NaNCSe in R3m was studied in PBEsol (remark: without LO-TO splitting), where its highest optical phonon frequency at Γ equals 2045 1/cm. As measured, NaNCSe (Pnma) has a highest zone-centre phonon of 2101 cm⁻¹ (powder, Raman). Within PET-OMat-S (machine-learned potential), rock-salt ZrN in Fm-3m (-0.75% biaxial strain in the (001) plane) (remark: without LO-TO splitting) is found to have a highest optical phonon frequency at Γ of 481 1/cm. Within PET-MAD-S 1.6 (machine-learned potential), TaW2CN2 in P-6m2 (remark: without LO-TO splitting) is found to have a highest optical phonon frequency at Γ of 534 1/cm. In2NP in P-4m2 was studied in PBEsol (remark: without LO-TO splitting), where its highest optical phonon frequency at Γ equals 431 1/cm. hexagonal close-packed Ti (at p = 3 GPa) was studied in PBEsol (remark: without LO-TO splitting), where its highest optical phonon frequency at Γ equals 208 1/cm. Within r2SCAN, TaWTi2 in Fm-3m (remark: without LO-TO splitting) is found to have a highest optical phonon frequency at Γ of 221 1/cm. Within PET-OMAD-S (machine-learned potential), RhCuAl2 in P4/mmm (remark: without LO-TO splitting) is found to have a highest optical phonon frequency at Γ of 364 1/cm. Within PET-OMAD-S (machine-learned potential), BeTe in F-43m (at 4 GPa) (remark: without LO-TO splitting) is found to have a highest optical phonon frequency at Γ of 509 1/cm. Measurements on BeTe (F-43m) find a highest zone-centre phonon of 461 cm⁻¹ (film, Raman scattering). Within PBEsol, ordered Al0.25Sc0.25In0.5N in R-3m (remark: without LO-TO splitting) is found to have a highest optical phonon frequency at Γ of 633 1/cm. Within PET-OMat-S (machine-learned potential), NbAlC2 in P3m1 (remark: without LO-TO splitting) is found to have a highest optical phonon frequency at Γ of 670 1/cm. Within PBEsol, CdMg2S3 in I-4m2 (remark: without LO-TO splitting) is found to have a highest optical phonon frequency at Γ of 369 1/cm. L10 NbIr was studied in PET-OMAD-S (machine-learned potential) (remark: without LO-TO splitting), where its highest optical phonon frequency at Γ equals 207 1/cm.